[HSE06 hybrid DFT] tetragonal AlInN5Sc3 (space group #107): theoretical smallest valence-to-conduction band gap at the same k-point = 1.435 eV
[HSE06+D3(BJ)] rhombohedral gallium monosulfide (space group #166), -1% uniaxial strain along [0001]: theoretical smallest valence-to-conduction band gap at the same k-point = 2.546 eV [expt.: GaS (3-layer polytype, R-3m): band gap = 2.55 eV (film, room-temperature photoluminescence)]
[HSE12] tetragonal BeCu2GeS4 (space group #121): theoretical smallest valence-to-conduction band gap at the same k-point = 2.245 eV
[rSCAN] tetragonal RbSbSr (space group #129): theoretical smallest valence-to-conduction band gap at the same k-point = 1.625 eV
[PBE0] antifluorite Rb2O (space group Fm-3m): theoretical smallest valence-to-conduction band gap at the same k-point = 4.006 eV
[HSE06 hybrid DFT] monoclinic Cd4MgSe5TeZn (space group #8): theoretical smallest valence-to-conduction band gap at the same k-point = 1.654 eV
[HSE06 hybrid DFT] triclinic AsCuO4Pb (space group #2), -0.75% biaxial strain in the (001) plane: theoretical smallest valence-to-conduction band gap at the same k-point = 3.442 eV
[DFT-LDA] rhombohedral GeSrTe2 (space group #166), on the lattice of CaGeTe2: theoretical smallest valence-to-conduction band gap at the same k-point = 1.566 eV
[PBE0-1/3] orthorhombic GeLi2SSe2 (space group #36): theoretical smallest valence-to-conduction band gap at the same k-point = 4.293 eV
[HSE06 hybrid DFT] tetragonal hafnium germanate (space group #113): theoretical smallest valence-to-conduction band gap at the same k-point = 4.403 eV
[DD-r2SCANH] TaIrSi (space group F-43m), -1.5% biaxial strain in the (001) plane: theoretical smallest valence-to-conduction band gap at the same k-point = 1.873 eV
[r2SCAN meta-GGA] SnHfS2Se2 (space group C2): theoretical smallest valence-to-conduction band gap at the same k-point = 0.921 eV
[TASK] InGaZnO4 (space group R3m), at 8 GPa: theoretical smallest valence-to-conduction band gap at the same k-point = 2.816 eV [expt.: InGaZnO4 (R-3m) at ambient pressure: band gap = 3.5 eV (single crystal)]
[r2SCAN0] GaAs (space group P42/mnm), +2.4% biaxial strain in the (001) plane: theoretical smallest valence-to-conduction band gap at the same k-point = 1.899 eV [expt.: unstrained GaAs (F-43m): band gap = 1.43 eV (bulk)]
[HSE06+D3(BJ)] triclinic F5H2In (space group #1): theoretical smallest valence-to-conduction band gap at the same k-point = 7.125 eV
[HSE06 hybrid DFT] triclinic AlGaIn2S6 (space group #1), on the lattice of In2AlGaSe6: theoretical smallest valence-to-conduction band gap at the same k-point = 2.719 eV
[HSE06 hybrid DFT] orthorhombic GeHfO8Ti2 (space group #47): theoretical smallest valence-to-conduction band gap at the same k-point = 2.943 eV
[r2SCAN50] rhombohedral Li4N2Zn (space group #166): theoretical smallest valence-to-conduction band gap at the same k-point = 5.810 eV
[HSE06 hybrid DFT] rhombohedral BiGaO3 (space group #161), on the lattice of BiAlO3: theoretical smallest valence-to-conduction band gap at the same k-point = 4.307 eV
[HSE06 hybrid DFT] trigonal Al3GaN4 (space group #156), +2.4% uniaxial strain along [0001], other dimensions held: theoretical smallest valence-to-conduction band gap at the same k-point = 4.408 eV [expt.: Al0.75Ga0.25N (alloy, wurtzite, P63mc): band gap = 5.25 eV (film, 300 K, deep-UV photoluminescence)]
[rSCAN] 4H-SiC (space group P63mc), -0.5% biaxial strain in the (10-10) plane: theoretical smallest valence-to-conduction band gap at the same k-point = 3.791 eV [expt.: unstrained SiC (3C, F-43m): smallest direct gap = 6.0 eV (298 K)]
[DD-RSH-CAM] monoclinic Al4S7Sr (space group #15), +2% uniaxial strain along [010]: theoretical smallest valence-to-conduction band gap at the same k-point = 4.708 eV
[PBE0] orthorhombic Ag2CdHfSe2Te2 (space group #42): theoretical smallest valence-to-conduction band gap at the same k-point = 2.365 eV
[DD-PBE0] tetragonal Mg2SSe (space group #115), +2.4% uniaxial strain along [001]: theoretical smallest valence-to-conduction band gap at the same k-point = 4.299 eV
[DFT (PBEsol)] tetragonal AgMgRbTe2 (space group #119): theoretical smallest valence-to-conduction band gap at the same k-point = 1.510 eV
[DFT-LDA] rhombohedral AlBN2 (space group #160), +1.6% uniaxial strain along [0001], other dimensions held: theoretical smallest valence-to-conduction band gap at the same k-point = 3.912 eV
[WC] hexagonal O2RbSc (space group #194), +2% uniaxial strain along [1-100]: theoretical smallest valence-to-conduction band gap at the same k-point = 3.794 eV
[GW (G₀W₀@HSE06)] tetragonal barium selenate (space group #141), on the lattice of SrSeO4: theoretical smallest valence-to-conduction band gap at the same k-point = 8.103 eV
[HSE06+D3(BJ)] trigonal HfS2Se4Zr2 (space group #156): theoretical smallest valence-to-conduction band gap at the same k-point = 1.622 eV, hole conductivity effective mass (directional harmonic mean) = 0.275 mₑ
[DD-r2SCANH] IrBiS (space group Pca21): theoretical smallest valence-to-conduction band gap at the same k-point = 1.466 eV
[HISS] monoclinic Hg5MgSe2Te4 (space group #8), at 2 GPa: theoretical smallest valence-to-conduction band gap at the same k-point = 0.656 eV
[WC] tetragonal CsNaSe (space group #131): theoretical smallest valence-to-conduction band gap at the same k-point = 1.323 eV